Calculated properties

crystal	space group	case	experiment	method	remark	result
NbW2GeSi5	I4mm	-	-	r2SCAN	-	incompressibility 208 GPa
hexagonal palladium monotelluride	-	-	-	r2SCAN	-	net magnetic moment μ 0.00 Bohr magnetons per atom
Pt2SnS6	P3m1	-	-	r2SCAN+rVV10	-	formation energy -0.46 eV atom⁻¹
Cs2Tl2PdSn2Te9	P4/mbm	-	-	r2SCAN+rVV10	-	formation energy -0.50 eV atom⁻¹
BiTiSbO6	P312	-	-	HSE06	-	calculated bandgap energy 3.09 eV
Mg2Sb3(BF4)4F9	P1	-	-	r2SCAN+rVV10	-	incompressibility 27 GPa
Li2NbSbO6	R3	-	-	r2SCAN	-	mean atomic volume 10.4 Å^3/atom
ZnSc8Ti9N18	P-31m	-	-	r2SCAN	-	optical transmission window width above the lowest-energy plasmon 0.00 eV; energy width of the hyperbolic regime 0.00 eV; chroma 14; perceptual lightness L* 49; red–green coordinate a* 0.00; CIE 1976 colour parameter b* -14
Ru2SeS3	P21	-	-	r2SCAN	-	formation energy -0.64 eV atom⁻¹
Li3Ti4Ni4In3Sn	R3m	-	-	HSE06	-	calculated bandgap energy 0.72 eV
LuZrCdTl5	Pmmm	(011) surface	-	r2SCAN	-	surface energy per unit area 0.65 J/m^2
Cu2BN	R3m	-	-	r2SCAN	-	mean atomic volume 11.7 Å^3/atom
TaVO5	Pnma	-	-	a learned potential, harmonic, on a structure that the potential relaxed and DFT didn't	-	MLIP-predicted lowest ω_opt(Γ) (< 0 if imaginary) -36 1/cm; maximum phonon frequency at Γ from a machine-learned interatomic potential (no NAC) 1088 1/cm; minimum phonon frequency over cell-doubling q-points with a machine-learned interatomic potential (negative values denote imaginary frequencies) -39 1/cm; frequency of the most unstable phonon mode with a machine-learned interatomic potential (negative, or 0 if all modes are stable) -39 1/cm; highest phonon frequency from a machine-learned interatomic potential 1089 1/cm
Ta6AuIn	F4132	-	-	r2SCAN	-	volumetric mass density 16.03 g/cm3; cohesion energy 6.69 eV atom⁻¹; N(EF) 1.232 per eV per atom
NaY2InS4	R-3m	-	-	r2SCAN	-	shear modulus 29 GPa; Young's modulus of elasticity 73 GPa
ZnAl2SiN4(010) slab	Pmn21	-	-	r2SCAN	-	surface energy per unit area 2.21 J/m^2
Al2SiO5	I41/amd	-	Al2SiO5 (P-1): volume 9.19 Å³/atom (diffraction)	r2SCAN	-	mean atomic volume 9.9 Å^3/atom
thulium oxide	R-3c	-	Tm2O3 (Ia-3): volume 14.43 Å³/atom (diffraction)	HSE06	-	mean atomic volume 13.7 Å^3/atom
CuGaGeSiP4(114) slab	I-4	-	-	r2SCAN	may be polar	surface energy per unit area 1.09 J/m^2
Li2Ca3Pr3Zn4	P4/mmm	-	-	r2SCAN	-	incompressibility 31 GPa
Al2Ge2O7	P2/m	-	-	r2SCAN	-	formation energy -2.49 eV atom⁻¹
Ta9W	Cmme	-	-	r2SCAN	-	net magnetic moment μ 0.00 Bohr magnetons per atom
Lu2O2(O2)	P-3m1	-	-	r2SCAN	-	volumetric mass density 8.93 g/cm3; energy above the convex hull of competing phases 157 meV per atom; cohesion energy 6.40 eV atom⁻¹
CuZnAuSiTe4	I-4	temperature: 600, bands: hse06, carriers: holes, doping: 19	-	r2SCAN's bands fitted to HSE06's (with spin-orbit coupling)	-	E_CBM − E_VBM of the bands used (HSE06+SOC) 0.92 eV
Cu3Pa7O19	P63/m	-	-	r2SCAN+U	-	volumetric mass density 7.97 g/cm3
TiNbTe3	Cm	-	-	r2SCAN+rVV10	-	volumetric mass density 6.81 g/cm3; energy above the convex hull of competing phases 69 meV per atom; cohesion energy 4.49 eV atom⁻¹; N(EF) 0.26 per eV per atom
LaZn2Al2	I4/mmm	spin-orbit: if heavy	-	r2SCAN	-	electrical resistivity due to phonon scattering at 300 K in the direction of highest conductivity (r²SCAN plus any spin-orbit coupling correction) 11.51 micro-ohm cm; resistivity along the most resistive direction divided by that along the least resistive (r²SCAN, any spin-orbit correction included) 1.99; phonon-limited resistivity at 77 K from the Ziman formula (r2SCAN, including any spin-orbit correction) 2.13 micro-ohm cm; d ln ρe-ph/dT at T = 300 K (r2SCAN, SOC-corrected where applicable) 0.366 % per K; Drude momentum relaxation time of electrons at 300 K in r2SCAN, with any spin-orbit coupling correction included 15.3 fs; unscreened plasma frequency (r2SCAN, spin-orbit corrected where applicable) 4.81 eV
lithium phosphide	Pm-3n	-	-	r2SCAN+rVV10	-	shear modulus 45 GPa; Young's modulus of elasticity 101 GPa
LiAgCl2	Fd-3m	-	-	r2SCAN+rVV10	-	incompressibility 44 GPa
BeGe2Si3As2	P-4m2	-	-	HSEsol	-	formation energy -0.13 eV atom⁻¹
Zn2GeSiAs4	I-42m	-	-	r2SCAN+rVV10	-	formation energy -0.21 eV atom⁻¹
Ti2Cu2Be15	R-3m	-	-	r2SCAN	-	shear modulus 132 GPa; Young's modulus of elasticity 299 GPa